DFT results

orthorhombic TiPd martensite, -3.6% strain applied along the [100] axis by SevenNet-l3i5 (machine-learned potential) => volume per atom 15.8 Å^3/atom [experimental value: unstrained TiPd (Pm-3m): volume = 16.08 Å³/atom (diffraction)]
cesium indium iodide CsInI₃ [R3̄, #148], under biaxial strain of +0.75% in the (0001) plane by DFT-PBEsol => volume per atom 43.8 Å^3/atom